Computed values

## Y₃LuO₆ [R3, rhombohedral], under biaxial strain of +3.6% in the (0001) plane
PBE results
effective mass of electrons: 0.48 mₑ

## TiGeO₄ [P2₁/c, monoclinic]
PBE results
softest optical mode frequency at q = 0 (negative if unstable): -30.72 cm-1
ε_∞ (isotropic average): 6.262
mean long-wavelength refractive index: 2.502

## Ga3NPAs [Cm]
PBEsol results
atomic volume: 17.8 Å³/atom

## layered perovskite SRO214, [100]–[001] shear strain: +2.25%
PBE results
net spin moment: 0.04 Bohr magnetons per atom

## GaSb [I-4m2], at 1.5 GPa
optB88-vdW results
calculated energy band gap: 0.00 eV
lab value: GaSb (cubic, F-43m) at ambient pressure: band gap = 0.72 eV (300 K)

## InAlBi₂ [P3m1, trigonal]
rSCAN results
atomic volume: 35.6 Å³/atom

## CoNi₃Si₈ [Pmmm, orthorhombic]
PBE results
longest Si–neighbour distance in the first coordination sphere: 2.362 angstrom

## GaAl₂B₃N₆ [Cm, monoclinic], under uniaxial strain of +1.5% in the [100] direction
PBEsol results
hole eff. mass (directional harmonic avg.): 0.796 mₑ
energy difference ΔE with respect to the unstrained lattice: 2.234 meV/atom
stress along the uniaxial loading direction (positive for tension): 5.797 GPa

## cubic NaGeI₃
r2SCAN results
calculated energy band gap: 0.38 eV

## WMoS₄ [P-6m2, hexagonal], under biaxial strain of +3% in the (0001) plane, other dimensions fixed
optB88-vdW results
hole eff. mass (directional harmonic avg.): 0.605 mₑ

## CoAgAl [I4mm], +1.6% uniaxial strain along [001]
RPBE results
Fermi velocity averaged over the Fermi surface: 4.316 10⁵ m/s

## HfV₂N₃ [I4/mmm, tetragonal], cell parameters taken from HfTi₂N₃
PBE results
D(E) averaged from about 0.2 eV below to about 0.2 eV above E_F: 0.639 states/eV per atom

## Li2AgNiO3 [Pm]
PBE+U results
formation energy from the elements: -1.23 eV/atom

## SnPbZrTiO₆ [Imm2, orthorhombic], under biaxial strain of +2.4% in the (001) plane
PET-OMAD-S (machine-learned potential) results
atomic volume: 13.6 Å³/atom

## IrGa₃ [P4₂/mnm, tetragonal]
PBEsol results
formation energy from the elements: -0.36 eV/atom
lab value: formation enthalpy = -165 kJ/mol (298 K, direct synthesis calorimetry)

## Hf₃ZrO₈ [Amm2, orthorhombic], under biaxial strain of -0.8% in the (001) plane
HSE06@PBE results
calculated lowest direct bandgap: 6.496 eV

## WMoSi₄ [P2, monoclinic], under biaxial strain of +3% in the (001) plane
r2SCAN results
remark: doubtful: it includes the strain energy of another functional's geometry
energy difference ΔE with respect to the unstrained lattice: 22.56 meV/atom

## Hg4SeTe3 [R3m], +1% uniaxial strain along [0001]
MACE-MPA-0+D3(BJ) (machine-learned potential) results
energy difference ΔE with respect to the unstrained lattice: 0.515 meV/atom
stress along the uniaxial loading direction (positive for tension): 0.493 GPa

## Ti₂Nb₂MoC₅ [R-3m, rhombohedral]
LDA results
D(E) averaged from about 0.2 eV below to about 0.2 eV above E_F: 0.325 states/eV per atom

## Pb₂AlTaO₆ [P4/mmm, tetragonal]
PBE results
remark: doubtful: it includes the strain energy of another functional's geometry
formation energy from the elements: -2.23 eV/atom

## W₂TiGeSi₅ [I4mm, tetragonal]
PET-MAD-S 1.6 (machine-learned potential) results
K_0: 169 GPa

## Ni₃CuAl₄ [P4/mmm, tetragonal]
PBEsol results
D(E) averaged from about 0.2 eV below to about 0.2 eV above E_F: 0.303 states/eV per atom

## CsSrClI₂ [P4/mmm, tetragonal]
MACE-MPA-0 (machine-learned potential) results
C44: 3.35 GPa

## TiSiC2 [P3m1]
r2SCAN results
remark: without LO-TO splitting
ω_max(Γ): 839 cm-1